According to rVV10, TiPtS3Te (No. 156) has a volume of 22.0 Å³ per atom.

At the hybrid DFT (HSE06) level, Ti2PtNiGe2 (No. 160) (uniaxial [0001] strain of +2%, laterally clamped) shows a theoretical smallest direct gap of 1.647 eV.

According to DFT (PBEsol), IrAg2CuAl4 (P3m1) (+1.6% uniaxial strain along [11-20], other dimensions held) (remark: without LO-TO splitting) has a highest zone-center phonon frequency of 367 cm⁻¹.

At the hybrid DFT (HSE06) level, TaVSi4 (Cm) (on the lattice of TaNbSi4) shows a density of states within about 0.2 eV of the Fermi level of 0.452 states/eV per atom.

At the DFT (r2SCAN) level, LuSeF (Cmcm) shows a mean electronic relative permittivity of 4.834 and a long-wavelength refractive index (mean over directions) of 2.199.

At the DFT (PBEsol) level, ordered CaZn0.75Cd0.25Si (No. 44) shows a volume of 21.0 Å³ per atom.

According to MS0, AgAl2AsSe2 (No. 119) has a volume of 24.1 Å³ per atom.

As measured, unstrained SiO2 (amorphous, fused quartz glass) has a density of 2.2 g/cm³ (293 K). According to DFT (r2SCAN), moganite (silicon dioxide) (+3% (100) biaxial strain) has a lattice constant a of 13.91 Å, a lattice constant b of 5.013 Å, a lattice constant c of 8.975 Å, a density of 2.482 g/cm³, a mean distance to the nearest neighbour of 1.613 Å and a shortest distance from O to its first shell of neighbours of 1.612 Å.

At the HISS level, Nb3Ge5As (No. 5) shows a density of states within about 0.2 eV of the Fermi level of 0.229 states/eV per atom.

At the AM05 level, PtB2 (platinum diboride) (No. 59) shows a density of states within about 0.2 eV of the Fermi level of 0.314 states/eV per atom.

According to PET-MAD-S 1.6 (machine-learned potential), Rb2ZrI6 (Fm-3m) has a volume of 43.6 Å³ per atom.

Experiment gives unstrained GaP (F-43m) a refractive index of 3.31. Experiment gives unstrained GaP (zincblende, F-43m) an electronic permittivity of 9.11 (300 K, derived from refractive index data). At the r2SCAN+D3(BJ)-ATM level, wurtzite GaP (P63mc) (+1.5% biaxial strain in the (11-20) plane, other dimensions held) shows a mean electronic relative permittivity of 9.354 and a long-wavelength refractive index (mean over directions) of 3.058.

At the DFT (r2SCAN) level, GaAl2P3 (No. 44) (under 2 GPa pressure) shows a theoretical band gap of 1.87 eV.

At the hybrid DFT (HSE06) level, CrB-type calcium monosilicide shows a density of states within about 0.2 eV of the Fermi level of 0.329 states/eV per atom and a mean Fermi velocity of 4.217 10⁵ m/s.

At the DFT (r2SCAN) level, MgRuIrGe (F-43m) shows a density of states within about 0.2 eV of the Fermi level of 0.325 states/eV per atom, a mean Fermi velocity of 7.655 10⁵ m/s, a Drude plasma energy (mean over directions) of 6.376 eV and a resistivity times mean free path, ρλ (mean over directions) of 11.13 10⁻¹⁶ Ω m².

At the DFT (r2SCAN) level, TiCuAl (Immm) shows a density of 5.267 g/cm³, a mean distance to the nearest neighbour of 2.537 Å, a lattice constant a of 4.175 Å, a lattice constant b of 5.593 Å, a lattice constant c of 7.474 Å and a mean distance from the Cu site to its 11 nearest neighbours of 2.707 Å.

At the BLYP level, Sn3HfO8 (No. 65) shows a volume of 13.0 Å³ per atom.

According to optB88-vdW, MgMoSe4 (No. 15) has a density of states within about 0.4 eV of the Fermi level of 0.383 states/eV per atom.

At the hybrid DFT (HSE06) level, Zr2RuPd (No. 225) shows a density of states within about 0.2 eV of the Fermi level of 0.607 states/eV per atom, a mean Fermi velocity of 5.776 10⁵ m/s, a shear modulus (Hill average) of 38.65 GPa, a Young's modulus (Hill average) of 107.8 GPa, an elastic constant C11 of 202.4 GPa and an elastic constant C12 of 155.1 GPa.

At the DD-RSH-CAM level, SrZn2F6 (No. 162) (under uniaxial strain of -2% in the [1-100] direction) shows a theoretical band gap of 11.71 eV.

At the hybrid DFT (HSE06) level, Rb2NaP (No. 194) (-0.75% (0001) biaxial strain) shows a theoretical band gap of 0.83 eV.

At the DFT (PBEsol) level, Ca2BrF3 (Pn-3m) shows a mean electron effective mass of 0.52 electron masses.

At the SG4 level, LaTiC (No. 59) shows a volume of 20.0 Å³ per atom.

At the DFT (r2SCAN) level, MgCdHg4Te6 (No. 156) (+0.5% (0001) biaxial strain) (remark: doubtful: the gap is so narrow that the bands may be crossed or inverted) shows a theoretical smallest direct gap of 0.025 eV.

According to hybrid DFT (HSE06), SrNiCuGa (No. 160) has a density of states within about 0.2 eV of the Fermi level of 0.473 states/eV per atom and a mean Fermi velocity of 6.748 10⁵ m/s.

According to vdW-DF2, LiLa2C3O9F (No. 187) has a formation energy of -2.58 eV per atom.

At the hybrid DFT (HSE06) level, Ga2ZnGeO6 (No. 146) shows a formation energy of -1.77 eV per atom.

According to DFT (PBEsol), Mg3HfTi2Ir3Al3 (No. 44) (remark: doubtful) has a mean electron effective mass of 0.84 electron masses.

As measured, In0.5Ga0.5P (alloy, F-43m) at ambient pressure has a band gap of 1.9 eV (295 K). At the DD-r2SCANH level, ordered In0.5Ga0.5P (No. 156) (under 0.5 GPa pressure) shows a theoretical smallest direct gap of 1.513 eV.

At the DFT-LDA level, TaWN2 (No. 36) shows a formation energy of -1.06 eV per atom.

According to MACE-MPA-0 (machine-learned potential), CoPdSn4 (P4/mmm) has an elastic constant C44 of 21.73 GPa, a Poisson's ratio (Hill average) of 0.343, a longitudinal speed of sound in a polycrystal of 3.786 km/s, a transverse speed of sound in a polycrystal of 1.851 km/s and an elastic Debye temperature of 221.6 K.

Experiment gives TiSe2 (P-3m1) a volume of 21.60 Å³/atom (diffraction). According to SOGGA, TiSe2 (titanium(IV) selenide) (No. 141) has a volume of 20.8 Å³ per atom.